DFT (r2SCAN) run on ordered Hf₂.₅Ti₀.₅Co₂Li₃ (space group Amm2) finished: atomic volume = 16.3 A^3/atom
DFT-LDA run on In3AlGa2Sb6 (space group P31m) finished: atomic volume = 30.8 A^3/atom
MACE-MPA-0 (machine-learned potential) run on Pd₂CuSn (space group Fm3̄m) finished: atomic volume = 15.8 A^3/atom
DFT (PBEsol) run on MnFe₆Ge₆ (space group P6/mmm) finished: atomic volume = 12.8 A^3/atom
TM run on ilmenite-type MgGeO₃ (space group R3̄) finished: atomic volume = 9.8 A^3/atom; vs experiment: volume = 9.67 Å³/atom (diffraction)
DFT (r2SCAN) run on Zr₂Ni₂In (space group Cmmm) finished: atomic volume = 17.6 A^3/atom
DFT (r2SCAN) run on In₃ScO₆ (space group R3̄) finished: atomic volume = 12.9 A^3/atom
MACE-MPA-0 (machine-learned potential) run on Ir₃RhCo₄Al₈ (space group P4/mmm) finished: atomic volume = 12.8 A^3/atom
r²SCAN+D3(BJ) run on ordered GeGaBiSe₀.₂₅S₀.₇₅ (space group P3m1) finished: atomic volume = 26.9 A^3/atom
SCAN+rVV10 run on Mg4N2HF (space group Imma) finished: atomic volume = 10.9 A^3/atom
DFT-LDA run on Se2O (space group C2) finished: atomic volume = 17.4 A^3/atom
DFT (r2SCAN) run on Ta₂NbWC₄ (space group P4mm) finished: atomic volume = 10.9 A^3/atom
PBEsol+D3(BJ)-ATM run on Sb₂S₂Te (space group R3m) finished: atomic volume = 24.6 A^3/atom
DFT (PBEsol) run on ordered Fe₂Co₃Al₀.₅Ga₀.₅ (space group C2/m) finished: atomic volume = 11.1 A^3/atom
MACE-MPA-0 (machine-learned potential) run on Sc₃GaAl₂N₆ (space group Cm) finished: atomic volume = 12.7 A^3/atom
DFT (r2SCAN) run on La₂Al₂Pb₃Ge (space group P3m1) (remark: doubtful: it relaxed to a cell whose proportions differ from the given one's by over 8%) finished: atomic volume = 28.6 A^3/atom
MACE-MPA-0 (machine-learned potential) run on anatase TiO₂ (space group I4₁/amd) finished: atomic volume = 11.8 A^3/atom; vs experiment: volume = 11.35 Å³/atom (298 K, diffraction)
DFT (PBEsol) run on Ta₇VCr₂Rh₂ (space group Cm) finished: atomic volume = 15.6 A^3/atom
DFT (r2SCAN) run on Y2Mg3SiGe (space group P-1) finished: atomic volume = 22.3 A^3/atom
HSEsol run on ordered BaLaSb₀.₅As₀.₅ (space group Cmcm) finished: atomic volume = 35.0 A^3/atom
EAM (force field) run on Co₁₀Ni₃Pt₃ (space group Imm2) finished: atomic volume = 11.6 A^3/atom
r²SCAN+D3(BJ) run on CuAlTe₂ (space group Pm) finished: atomic volume = 26.2 A^3/atom
AM05+U run on Sr2TiSnO6 (space group Fm-3m) finished: atomic volume = 12.8 A^3/atom
DFT (r2SCAN) run on Mg₆Pd₂Zn (space group P3̄m1) finished: atomic volume = 17.8 A^3/atom
mBEEF run on Y3Au2Ga (space group P4/mmm) finished: atomic volume = 23.0 A^3/atom
DFT (PBEsol) run on Ag₃TeSe₃Br (space group R3m) finished: atomic volume = 27.3 A^3/atom
DFT (r2SCAN) run on MgPbSSe (space group P-6m2) finished: atomic volume = 23.6 A^3/atom
DFT (r2SCAN) run on AuInSn (space group F4̄3m) finished: atomic volume = 24.4 A^3/atom
EAM (force field) run on Fe₅CoPd₃Pt (space group Pmm2) finished: atomic volume = 12.9 A^3/atom
DFT (PBEsol) run on Zn₂InSb₂ (space group P3̄m1) finished: atomic volume = 24.3 A^3/atom
DFT (PBEsol) run on Ca₂TeF₂ (space group Fmmm) (remark: doubtful: it relaxed to a cell whose proportions differ from the given one's by over 8%) finished: atomic volume = 19.1 A^3/atom
DFT (PBEsol) run on Ni₃Ag₅ (space group Cmmm) finished: atomic volume = 14.3 A^3/atom